Task: estimate the DFT (LDA) result for Ce2STeH2 (space group P-3m1).
Answer: net moment 0.31 μB/atom

Task: estimate the DFT (r2SCAN) result for PdPtRhCr (space group P4mm, tetragonal) ((100)-plane biaxial strain: -3%).
Answer: net moment 0.00 μB/atom

Task: estimate the DFT (LDA) result for TaWCo3Cu (space group R3m) (remark: doubtful: the result may owe much to the strain of another method's geometry).
Answer: net moment 0.13 μB/atom

Q: What does hybrid DFT (HSE06) give for CuPtCo$_2$ (space group P4mm, tetragonal)?
A: The net moment is 1.03 μB/atom.

Q: What does DFT (r2SCAN) give for B2 FeCo ([001] axis strained uniaxially by +0.8%)?
A: The net moment is 2.41 μB/atom.
When unstrained FeCo (CuZn type, Pm-3m) is measured, the saturation moment per atom is 2.35 μB (0 K, ordered state).

Task: estimate the BEEF-vdW result for Ru$_8$Mn$_4$SbAs$_3$ (space group Pm-3m, cubic) ([001] axis strained uniaxially by -0.75%).
Answer: net moment 1.00 μB/atom

Task: estimate the DFT (LDA) result for Ge2NbV (space group No. 187) (pressurized to 5 GPa).
Answer: net moment 0.38 μB/atom

Q: What does DFT (r2SCAN) give for KRbU2O6 (space group Fm-3m) (+3% uniaxial strain along [111])?
A: The net moment is 0.20 μB/atom.

Task: estimate the vdW-DF2 result for ZrVTiTaS$_8$ (space group P2/m, monoclinic).
Answer: net moment 0.15 μB/atom

Task: estimate the rVV10 result for CuPt$_4$CoRu$_2$ (space group P4/mmm, tetragonal) ((001)-plane biaxial strain: -1%).
Answer: net moment 0.55 μB/atom

Q: What does DFT (PBEsol) give for Pb$_3$Fe$_2$Mn (space group Cmmm, orthorhombic)?
A: The net moment is 1.40 μB/atom.

Q: What does hybrid DFT (HSE06) give for Fe3CoPd2Ni6 (space group P4mm) (+0.5% biaxial strain in the (110) plane)?
A: The net moment is 1.45 μB/atom.

Task: estimate the DFT (r2SCAN) result for CrNb$_3$C$_2$N$_2$ (space group P3m1, trigonal).
Answer: net moment 0.29 μB/atom

Task: estimate the DFT (r2SCAN) result for Co$_5$Cu$_3$Ru (space group I-4m2, tetragonal).
Answer: net moment 1.24 μB/atom

Q: What does DFT (LDA) give for Ga$_4$Fe$_3$Mn (space group P4/mmm, tetragonal)?
A: The net moment is 0.42 μB/atom.

Task: estimate the HSEsol result for Cu$_4$NiCo$_5$ (space group P3m1, trigonal).
Answer: net moment 1.01 μB/atom

Q: What does DFT (r2SCAN) give for FeTi2Si2 (space group P4/mbm) (+1% biaxial strain in the (100) plane)?
A: The net moment is 0.38 μB/atom.

Task: estimate the hybrid DFT (HSE06) result for NbMnSe$_3$ (space group P2$_1$/m, monoclinic).
Answer: net moment 0.00 μB/atom

Task: estimate the rVV10 result for Sn$_3$VS$_7$Se (space group P3m1, trigonal) ((0001)-plane biaxial strain: -3%).
Answer: net moment 0.09 μB/atom

Task: estimate the r2SCAN+rVV10 result for KMnOSe (space group P4/nmm) (remark: not the ground state).
Answer: net moment 1.00 μB/atom

Task: estimate the DFT (PBEsol) result for PtCo$_3$N (space group P-4m2, tetragonal) (remark: not the ground state).
Answer: net moment 0.00 μB/atom

Q: What does HISS give for NpAlGa (space group P6/mmm) (P6/mmm order with 20% unlike pairs)?
A: The net moment is 1.37 μB/atom.

Task: estimate the DFT (PBEsol) result for Cu$_3$BaO$_4$ (space group Cmmm, orthorhombic) ([100] axis strained uniaxially by -1.5%) (remark: doubtful).
Answer: net moment 0.05 μB/atom

Task: estimate the DFT (PBEsol) result for SnFe$_3$ (space group P6$_3$/mmc, hexagonal) ([1-100] axis strained uniaxially by -0.5%).
Answer: net moment 1.64 μB/atom
In experiments on SnFe3 (P63/mmc), the net moment is 1.7 μB/atom (at 2 K, by SQUID magnetometry, on a single crystal).